{"compound": "Mg2STe", "space_group": "R3m, No. 160", "method": "r2SCAN", "remark": "without LO-TO splitting", "highest optical phonon frequency at Γ [cm⁻¹]": 349}
{"compound": "Ag2MgGeSeTe3", "space_group": "Cm, No. 8", "method": "r2SCAN", "⟨dNN⟩ (Mg site, 4-fold coordination) [Å]": 2.789}
{"compound": "LaPtBr", "space_group": "P-3m1, No. 164", "method": "r²SCAN+D3(BJ)", "cell parameter a [Å]": 4.322, "cell parameter along the c axis [Å]": 10.87, "calculated density [g/cm^3]": 7.819, "mean nearest-neighbour (NN) spacing [Å]": 2.916, "mean Br–neighbor distance (3 nearest neighbors) [Å]": 3.119}
{"compound": "La4N3", "space_group": "Pm-3m, No. 221", "method": "HSE06", "remark": "without LO-TO splitting", "highest optical phonon frequency at Γ [cm⁻¹]": 300}
{"compound": "Ag2AuSbTe4", "space_group": "I-42m, No. 121", "method": "r2SCAN", "density of electronic states g(E) within roughly 0.2 eV on either side of the Fermi level [states/eV per atom]": 0.264}
{"compound": "LiZrRuP", "space_group": "F-43m, No. 216", "method": "RPA@r²SCAN", "ΔEf [eV atom⁻¹]": -0.63}
{"compound": "BeNaAgSiSe4", "space_group": "I-4, No. 82", "method": "PBEsol", "mean electronic dielectric constant ε∞": 6.945, "directionally averaged long-wavelength refractive index": 2.635, "extraordinary minus ordinary refractive index": -0.149}
{"compound": "Pt5Ni", "space_group": "P4/mmm", "method": "PBEsol", "mean atomic volume [Å^3/atom]": 14.3}
{"compound": "Mg2LaTaO6", "space_group": "C2/m, No. 12", "method": "MACE-MPA-0 (machine-learned potential)", "mean atomic volume [Å^3/atom]": 13.9}
{"compound": "HfPdAgGa", "space_group": "F-43m, No. 216", "method": "PBEsol", "mean atomic volume [Å^3/atom]": 16.5}
{"compound": "InGaS3", "space_group": "Cmc21, No. 36", "system": "(010) in-plane biaxial strain of +0.75%", "method": "HSE06+D3", "mean atomic volume [Å^3/atom]": 22.7}
{"compound": "LiBiS2", "space_group": "R-3m", "method": "r2SCAN", "mean atomic volume [Å^3/atom]": 21.4}
{"compound": "WSTe", "space_group": "P-6m2, No. 187", "method": "SevenNet-0 (machine-learned potential)", "remark": "doubtful: it includes the strain energy of another functional's geometry", "ΔEf [eV atom⁻¹]": -0.43}
{"compound": "RbMoTeO6", "space_group": "P312", "method": "PBEsol+DMFT", "largest persistent d-electron local moment in the paramagnet [μB]": 0.380, "maximum instantaneous local moment of a d shell [μB]": 1.593, "mass enhancement factor": 1.608}
{"compound": "TiVP", "space_group": "P-62m", "method": "PBEsol+SOC", "computed VBM–CBM gap [eV]": 0.00}
{"compound": "fluorite-type CoSi2", "method": "r2SCAN", "mean atomic volume [Å^3/atom]": 12.5, "measured": "volume = 12.87 Å³/atom (diffraction)"}
{"compound": "Ra2SrWO6", "space_group": "C2/m, No. 12", "method": "r2SCAN", "ΔEf [eV atom⁻¹]": -2.94}
{"compound": "Mg4GeSe3S2", "space_group": "Cm, No. 8", "method": "r2SCAN", "computed VBM–CBM gap [eV]": 1.29}
{"compound": "Th4N4ClF3", "space_group": "Cm, No. 8", "method": "r2SCAN", "mean electronic dielectric constant ε∞": 4.541, "directionally averaged long-wavelength refractive index": 2.131}
{"compound": "Bi2ZrO5", "space_group": "Cmc21", "method": "LC-ωPBE", "computed lowest direct bandgap [eV]": 8.742}
{"compound": "ZnGaAlSeTe3", "space_group": "P1, No. 1", "system": "same cell size and shape as ZnInAlSeTe3", "method": "PBEsol", "wavenumber of the lowest-lying optical phonon at the Brillouin zone centre (negative if imaginary) [cm⁻¹]": 60.90}
{"compound": "YPb2SbO6", "space_group": "C2/m, No. 12", "method": "PBEsol", "ΔEf [eV atom⁻¹]": -1.92}
{"compound": "BaTa2O6", "space_group": "P4/mmm, No. 123", "method": "r²SCAN+rVV10", "mean atomic volume [Å^3/atom]": 14.0}
{"compound": "L12 TiPt3", "space_group": "Pm-3m", "method": "LDA", "remark": "doubtful", "density of electronic states g(E) within roughly 0.2 eV on either side of the Fermi level [states/eV per atom]": 0.516}
{"compound": "Pt4Pd6LiAg", "space_group": "I4/mmm, No. 139", "method": "r2SCAN", "computed VBM–CBM gap [eV]": 0.00}
{"compound": "MgZn6O7", "space_group": "R3m, No. 160", "method": "PET-OMat-S (machine-learned potential)", "wavenumber of the lowest-lying optical phonon at the Brillouin zone centre (negative if imaginary) [cm⁻¹]": 43.65, "isotropic average of the lattice thermal conductivity tensor at 300 K [W/m-K]": 30.85, "phonon thermal conductivity κph in the plane normal to c at 300 K [W/m-K]": 32.48, "c-axis lattice thermal conductivity at 300 K [W/m-K]": 27.58, "κl,avg (300 K, no isotope scattering) [W/m-K]": 33.28}
{"compound": "CaSnS2", "space_group": "P4/mmm, No. 123", "method": "r2SCAN", "calculated density [g/cm^3]": 3.869, "mean nearest-neighbour (NN) spacing [Å]": 2.879, "cell parameter a [Å]": 4.076, "cell parameter along the c axis [Å]": 5.759, "⟨dNN⟩ (S site, 6-fold coordination) [Å]": 2.881}
{"compound": "HfW2AlN4", "space_group": "P3m1", "method": "HSE06", "ΔEf [eV atom⁻¹]": -0.53}
{"compound": "CaAuZn2Sn", "space_group": "I4mm, No. 107", "method": "MACE-MPA-0 (machine-learned potential)", "shear modulus (VRH average) [GPa]": 14.75, "E_Hill [GPa]": 40.47, "elastic modulus C11 [GPa]": 59.17, "elastic modulus C12 [GPa]": 42.89, "elastic modulus C13 [GPa]": 49.47, "elastic modulus C33 [GPa]": 88.80}
{"compound": "InNbO4", "space_group": "P2/c, No. 13", "system": "+1.5% shear deformation between [100] and [010]", "method": "PBEsol", "wavenumber of the lowest-lying optical phonon at the Brillouin zone centre (negative if imaginary) [cm⁻¹]": 114.6}
{"compound": "LaAgNiZn", "space_group": "R3m, No. 160", "method": "PBEsol+DMFT", "largest persistent d-electron local moment in the paramagnet [μB]": 0.069, "maximum instantaneous local moment of a d shell [μB]": 0.956, "mass enhancement factor": 1.133}
{"compound": "B3 BeSe", "system": "(001) in-plane biaxial strain of +1.5%", "method": "DD-r²SCANH", "computed VBM–CBM gap [eV]": 3.83, "measured": "unstrained BeSe (F-43m): band gap = 4.2 eV"}